DFT results

When Rb4CaCl6 (space group R-3c) is calculated with r2SCAN+rVV10, the net magnetic moment μ is 0.00 μB per atom.
We ran r2SCAN on SmBO3 (space group C2/c) and found that its compression modulus is 119 GPa.
When RhAsSe (space group Pca21) is calculated with HSE06, the calculated energy band gap is 1.24 eV.
We ran r2SCAN+rVV10 on Cs3ICl2 (space group P4/mmm) and found that its compression modulus is 18 GPa.
We ran r2SCAN+rVV10 on TaTe (space group P4/nmm) and found that its net magnetic moment μ is 0.00 μB per atom.
We ran r2SCAN on the (311) face of TiTa3Si2 (space group Cmmm) and found that its E_surf is 2.66 J/m^2.
We ran r2SCAN on LiNiGe (space group P63/mmc) and found that its net magnetic moment μ is 0.00 μB per atom.
When the (011) face of MgNi2Pt9Zn4 (space group Pmmm) is calculated with r2SCAN, the E_surf is 1.58 J/m^2.
When CuMg11Ni12O24 (space group P-1) is calculated with r2SCAN+U, the compression modulus is 189 GPa.
When MgTe (space group P3m1) is calculated with HSE06, the calculated direct band gap is 3.12 eV and the calculated electronic band gap E_g with SOC included is 2.90 eV. Measurements on MgTe (F-43m) find a band gap of 3.6 eV and a band gap of 3.67 eV (2 K).
We ran r2SCAN on Ti15Ga5Sn4 (space group Cmcm) and found that its compression modulus is 113 GPa.
When Mn5CoN2 (space group Cmmm) is calculated with r2SCAN, the mass density is 6.49 g cm⁻³, the formation energy ΔE_cp relative to the most competing phases is 58 meV atom⁻¹, the E_coh per atom is 4.20 eV atom⁻¹ and the total density of states (TDOS) at E_F is 0.20 per eV per atom.
We ran G₀W₀@r2SCAN on Li2(NH3)2Te (space group C2/m) and found that its quasi-particle gap from single-shot GW is 4.30 eV.
When the (101) surface of LiY2Ru (space group P4/mbm) is calculated with r2SCAN (remark: on (101), next to Y), the CH4 dissociation barrier starting from the gas-phase molecule at the r2SCAN level is 0.86 eV, the dissociation barrier of adsorbed CH4 (r2SCAN) is 0.93 eV and the transition-state energy E_TS for dissociative adsorption of CH4 (r²SCAN) is 0.86 eV.
When Al3Mo8N16 (space group R-3m) is calculated with r2SCAN, the compression modulus is 307 GPa.
We ran r2SCAN on Co2Ni3Te (space group P63/m) and found that its shear modulus G is 53 GPa and its modulus of elasticity in tension is 137 GPa.